DFT results

V4BaO9 (P4/n), double counting: following, bands: pbesol, kelvin: 600
functional: PBEsol+DMFT at 600 K
proportion of states on the magnetic ions at the poorer edge of the DMFT band gap, defined as 0 if the gap is absent or set by a broad band: 80 %

Sr2CuGaO3S (P4/nmm)
functional: HSE06
calculated band gap: 2.1 eV
expt.: band gap 2.43 eV (powder, diffuse reflectance)

Fe6LiGe5 (R-3m), (10-14) surface plane
functional: r2SCAN
work function φ: 4.2 eV

Ti4ScN5 (R-3m)
functional: r2SCAN
rigidity modulus: 195 GPa
E: 475 GPa